First-principles data

Task: estimate the MEAM (force field) result for Fe2Co3Ni3 (space group Pmmm) (+3% isotropic strain within the (001) plane).
Answer: mean atomic volume 11.6 Å3/atom

Task: estimate the PBEsol result for wurtzite InAs.
Answer: mean atomic volume 28.2 Å3/atom
In experiments on InAs (F-43m), the volume is 27.79 Å³/atom (diffraction).

Q: What does PBE give for Tm4CrSi (space group P4/mcc)?
A: The mean atomic volume is 24.5 Å3/atom.

Q: What does rev-vdW-DF2 give for CdPbAsCl (space group P3m1) (at a pressure of 3 GPa)?
A: The mean atomic volume is 25.0 Å3/atom.